Computed values

[HSE] Pr3Ga5O12 (Pmc21) (remark: 4f levels left out): computed VBM–CBM gap = 3.86 eV
[r²SCAN] thorium oxide sulfide (ThOS) (P4/nmm): computed VBM–CBM gap = 1.53 eV [experiment: optical gap 2.22 eV (at an unstated temperature, by optical absorption, on a single crystal)]
[r2SCAN+rVV10] BaAl2P2 (P63/mmc): computed VBM–CBM gap = 0.00 eV
[HSE] Th3O4Br4 (C2/m): computed VBM–CBM gap = 5.40 eV
[DD-r2SCANH with spin-orbit coupling] barium metaniobate (BaNb2O6) (R3m): computed VBM–CBM gap = 5.32 eV [experiment: BaNb2O6 (C2221): band gap 3.84 eV (powder, diffuse reflectance)]
[GGA-PBEsol] La2CI (P63/mmc): computed VBM–CBM gap = 0.00 eV
[HSE] PbLaO2Cl (I4mm): computed VBM–CBM gap = 4.02 eV
[G0W0 with spin-orbit coupling] 1T-zirconium(IV) selenide: computed VBM–CBM gap = 1.24 eV [experiment: band gap 1.18 eV]
[HSE] RbFeSe2 (C2/c): computed VBM–CBM gap = 2.09 eV
[DD-RSH-CAM with spin-orbit coupling] RbAgS (Cmcm): computed VBM–CBM gap = 3.94 eV
[r2SCAN+rVV10] HfNF (Pmmn): computed VBM–CBM gap = 2.69 eV
[HSE] RbHfF5 (Cmce): computed VBM–CBM gap = 9.11 eV
[HSE] Y2CS (R-3m): computed VBM–CBM gap = 0.43 eV
[HSE] antimony orthophosphate (SbPO4) (P21/m): computed VBM–CBM gap = 5.46 eV
[HSE] Cs3Pb2F7 (Pnma): computed VBM–CBM gap = 5.04 eV
[vdW-DF-cx] LiAuS (Cmcm): computed VBM–CBM gap = 1.41 eV
[HSE] Mg3ScO3N (P4/mmm): computed VBM–CBM gap = 2.08 eV
[r2SCAN+rVV10] Cs3Pb2I3Cl4 (I4/mmm): computed VBM–CBM gap = 2.58 eV
[r²SCAN] ZrGaAlSi (I4/mmm): computed VBM–CBM gap = 0.00 eV
[r²SCAN] NbRuB3 (Cmcm): computed VBM–CBM gap = 0.00 eV
[r2SCAN+rVV10] Rb2LuInF6 (R-3): computed VBM–CBM gap = 3.88 eV
[r2SCAN+D4] Li5CuI3Br3 (P31m): computed VBM–CBM gap = 3.33 eV
[GGA-PBEsol] NaMo6Se8 (R-3): computed VBM–CBM gap = 0.00 eV
[DD-r2SCANH with spin-orbit coupling] RaPb2Cl6 (P-3m1): computed VBM–CBM gap = 5.01 eV
[HSE] TlAsS2 (R-3m): computed VBM–CBM gap = 0.53 eV [experiment: TlAsS2 (lorandite, P21/c): band gap 1.8 eV]
[HSE] BeCN2 (Cmc21): computed VBM–CBM gap = 1.97 eV
[r²SCAN] K2Zr(PO4)2 (P-3): computed VBM–CBM gap = 5.36 eV
[GGA-PBEsol] Ra2AuPb (Fm-3m): computed VBM–CBM gap = 0.00 eV
[r2SCAN+rVV10] SrPb2I6 (P321): computed VBM–CBM gap = 1.96 eV
[HSE] Bi2Mn2Te5 (P-3m1): computed VBM–CBM gap = 1.12 eV
[r²SCAN] Ba2TbSbO6 (Fm-3m) (remark: 4f levels left out): computed VBM–CBM gap = 4.71 eV
[DD-r2SCANH with spin-orbit coupling] TlPd2S3 (P-3m1): computed VBM–CBM gap = 0.93 eV